Computed values

| compound | space group | method | remark | result | measured |
|---|---|---|---|---|---|
| rock-salt LiBr | No. 225 | SCAN | without LO-TO splitting | ω<sub>max</sub>(Γ) 149 cm^-1 | LiBr (Fm-3m): highest zone-centre phonon = 170 cm⁻¹ (film, far-infrared transmission) |
| Zr3Al | Pm-3m | PBE+D3 | - | net spin moment 0.0 μ_B/atom | - |
| Mg4Nb2O9 | P-3c1 | HSE06 | - | average volume per atom 11 Å³/atom | volume = 10.79 Å³/atom (diffraction) |
| monoclinic Cu<sub>2</sub>GeS<sub>3</sub> | - | rVV10 | - | E<sub>f</sub> -0.4 eV per atom | formation enthalpy = -214 kJ/mol, or -0.369 eV per atom (by electromotive force measurements) |
| villiaumite (NaF) | - | r2SCAN | without LO-TO splitting | ω<sub>max</sub>(Γ) 262 cm^-1 | highest zone-centre phonon = 250.5 cm⁻¹ |
| cubanite (CuFe<sub>2</sub>S<sub>3</sub>) | No. 62 | HSE06+D3 | D3 may have made this false | lattice constant a 6.178 angstrom; lattice parameter b 11.031 angstrom; c-axis lattice parameter 6.440 angstrom | a = 6.234, b = 11.12, c = 6.468 Å (diffraction, on the paper's own axes) |
| alunite (KAl<sub>3</sub>(SO<sub>4</sub>)<sub>2</sub>(OH)<sub>6</sub>) | - | HSEsol | - | E<sub>f</sub> -2.0 eV per atom | formation enthalpy = -5169.8 kJ/mol (alunite, 298 K, synthetic, almost stoichiometric) |
| epsilon-FeSi | No. 198 | vdW-DF2 | without LO-TO splitting | ω<sub>max</sub>(Γ) 430 cm^-1 | highest zone-centre phonon = 454 cm⁻¹ (cubic B20, single crystal, 4 K, far-infrared reflectivity) |